Compound & Symmetry & System & Functional & Result & measured \\
\hline
spinel MgTi$_{2}$O$_{4}$ & - & at 10 gigapascals & r2SCAN meta-GGA & mean atomic volume 10.3 Å3/atom & - \\
Na$_{4}$Cu$_{3}$FeF$_{12}$ & Amm2 & - & PBE+U & lattice constant a 3.983 Å; unit cell dimension b 8.240 Å; cell parameter along the c axis 16.41 Å & - \\
ordered Nb$_{0.5}$Ta$_{0.5}$Al$_{3}$ & C2/m & -2% (001) biaxial strain & DFT (PBEsol) & D(E) averaged from about 0.2 eV below to about 0.2 eV above E$_{F}$ 0.138 states/eV per atom & - \\
ordered Sn$_{0.25}$Ge$_{0.75}$S & Cm & - & DFT (PBEsol) & mean atomic volume 20.5 Å3/atom & - \\
Na$_{2}$Bi$_{2}$SO$_{3}$ & Imm2 & at 2 gigapascals & DFT (PBE) & theoretical bandgap energy 1.54 eV & - \\
cristobalite-type BAsO$_{4}$ & - & - & AM05 & mean atomic volume 11.4 Å3/atom & volume = 11.26 Å³/atom (diffraction) \\
FeCd$_{13}$ & C2/m & - & DFT (PBE) & magnetic moment 0.12 Bohr magnetons per atom & - \\
LiMg2 & P-3m1 & - & PET-OMat-S (machine-learned potential) & mean atomic volume 21.7 Å3/atom & - \\
Sr$_{3}$ZrTi$_{2}$O$_{9}$ & P4/mmm & - & DFT (PBEsol) & formation enthalpy -3.29 eV/atom & - \\
ordered Sn$_{0.25}$Si$_{0.75}$O$_{2}$ & P$\bar{4}$ & - & MACE-MPA-0 (machine-learned potential) & elastic modulus C$_{11}$ 69.57 GPa; elastic modulus C$_{12}$ -15.19 GPa; elastic modulus C$_{13}$ 23.67 GPa; elastic modulus C$_{33}$ 79.87 GPa; elastic modulus C$_{44}$ -88.20 GPa & - \\
SnC & P3m1 & - & DFT (PBE) & D(E) averaged from about 0.2 eV below to about 0.2 eV above E$_{F}$ 0.100 states/eV per atom & - \\
ordered SrS$_{0.25}$Se$_{0.75}$ & R$\bar{3}$m & +1% [11$\bar{2}$0] uniaxial strain & DFT (PBE) & directionally averaged hole effective mass (harmonic mean) 0.464 m₀; E$_{strain}$ 0.544 meV atom⁻¹; uniaxial stress (tension positive) 0.620 GPa & - \\
RuFeO$_{3}$ & R3m & - & DFT (PBE) & mean atomic volume 12.8 Å3/atom & - \\
Ta$_{2}$Si$_{4}$CGe$_{5}$ & P3m1 & - & DFT (PBEsol) & D(E) averaged from about 0.4 eV below to about 0.4 eV above E$_{F}$ 0.560 states/eV per atom & - \\
Fe$_{2}$CoPd$_{5}$ & P4/mmm & -0.75% (100) biaxial strain & BLYP & D(E) averaged from about 0.2 eV below to about 0.2 eV above E$_{F}$ 0.681 states/eV per atom; spin polarisation in the vicinity of the Fermi level -60.55 %; maximum local spin moment 3.144 Bohr magnetons & - \\
Pb$_{2}$HfSnO$_{6}$ & Pmm2 & in the Pb$_{2}$TiSnO$_{6}$ lattice & DFT (PBEsol) & mean distance to the closest neighbouring atom 2.101 Å; mean distance d$_{avg}$ of the 5 nearest atoms from the Hf site 2.007 Å & - \\